Calculations on Ca(OH)2 in P-3m1 with revTPSS yield a computed electronic band gap of 4.38 eV. Calculations on Pd$_2$Ga in Pnma with PET-OMATPES (a learned potential that was trained on r2SCAN), at its own relaxed structure and not DFT's yield a volume of 14.7 Å3/atom. Measurements on it find a volume of 14.54 Å³/atom (diffraction). Calculations on Rb2CuCl4 in Cmce with HSE06+D3 yield an incompressibility of 21 GPa. Calculations on Sr$_2$YTaO$_6$ (strontium yttrium tantalate) in P2$_1$/c with PBE+D3 yield a unit-cell edge length a of 5.802 Å, a b of 5.890 Å, a c lattice constant of 10.067 Å and an angle β between lattice vectors a and c of 125.00 deg. With PBE+D3, we obtain for tetragonal lead titanate in P4mm a unit-cell edge length a of 3.866 Å and a c lattice constant of 4.372 Å. In experiments on it, a = 3.897, c = 4.144 Å (tetragonal). Calculations on CsYZnSe$_3$ in Cmcm with LAK yield a volume of 31.4 Å3/atom. When it is measured, the volume is 29.82 Å³/atom (153 K, diffraction). Calculations on K$_2$ZnSn$_2$Se$_6$ in P4/ncc with vdW-DF2 yield a computed electronic band gap of 1.11 eV. In the lab, K2ZnSn2Se6 (tetragonal) shows a band gap of 1.71 eV. Calculations on Cu3PS4 in Pmn21 with HSE yield a unit-cell edge length a of 7.297 Å, a b of 6.346 Å and a c lattice constant of 6.082 Å. Measurements on it find a = 7.282, b = 6.339, c = 6.075 Å (diffraction, on the paper's own axes).